Simulation summary

crystal & symmetry & case & functional & remark & atomic volume [Å³/atom] & lab value \\
\hline
NaReO4 & I41/a & +3.6% biaxial strain in the (001) plane & WC & - & 14 & - \\
Ga$_4$AlP$_5$ & Imm2 & -0.5% biaxial strain in the (010) plane & GFN1-xTB (tight binding) & - & 22 & - \\
FePd (iron palladium) & R$\bar{3}$m & -1% biaxial strain in the (0001) plane & MACE-MPA-0 (machine-learned potential) & - & 14 & - \\
Cu$_2$Cd$_2$N & P4/mmm & - & DFT (PBE) & - & 16 & - \\
Mg$_2$Bi$_2$O$_7$ & C2/m & - & r2SCAN meta-GGA & - & 15 & - \\
LaYO$_3$ (lanthanum yttrium oxide) & P3m1 & - & DFT-LDA & - & 14 & - \\
GaP & P63/mmc & - & optB88-vdW & - & 25 & GaP (F-43m): volume 20.24 Å³/atom (diffraction) \\
CrMnSe$_2$ & P$\bar{3}$m1 & at 10 GPa & DFT (PBE) & not the ground state & 16 & - \\
SiSn & Imm2 & - & GFN1-xTB (tight binding) & - & 27 & - \\
SbB$_5$N$_6$ & P3m1 & - & MACE-MPA-0 (machine-learned potential) & - & 7 & - \\
ZrNb$_3$Si$_4$ & Pm & at 2 GPa & r2SCAN meta-GGA & - & 16 & - \\
IrPd$_2$NiGe$_2$ & P$\bar{4}$m2 & - & DFT (PBEsol) & - & 14 & - \\
Sn2GeSiO8 & P2/m & -1% biaxial strain in the (001) plane & DFT (PBEsol) & - & 10 & - \\
CsRbCl$_2$ & R$\bar{3}$m & - & PET-MAD-S 1.6 (machine-learned potential) & - & 39 & - \\
NbSSe & P6$_3$mc & at 1 GPa & r2SCAN+D3(BJ) & - & 20 & - \\
Ga$_3$AlP$_4$ & R3m & - & DFT (PBE) & - & 21 & - \\
PtNiTe$_2$ & R3m & -1.6% biaxial strain in the (0001) plane & DFT (PBEsol) & - & 20 & - \\
TlO4Cl & F-43m & - & DFT (PBE) & - & 20 & volume 18.36 Å³/atom (diffraction) \\
MgZnSn2O6 & Cm & - & rigid-ion Morse (force field) & - & 12 & - \\
TaNbO4 & Pmmm & -1.2% uniaxial strain along [010] & r2SCAN meta-GGA & - & 12 & - \\
SnSi$_2$O$_6$ & C2 & -1.6% biaxial strain in the (001) plane & DFT (PBEsol) & - & 14 & - \\
LiCa2Tl & Fm-3m & - & MACE-MPA-0 (machine-learned potential) & - & 29 & - \\
ZnSnGe$_2$O$_4$ & I4mm & - & rev-vdW-DF2 & - & 15 & - \\
CuGaTe2 & R3m & - & rev-vdW-DF2 & - & 23 & - \\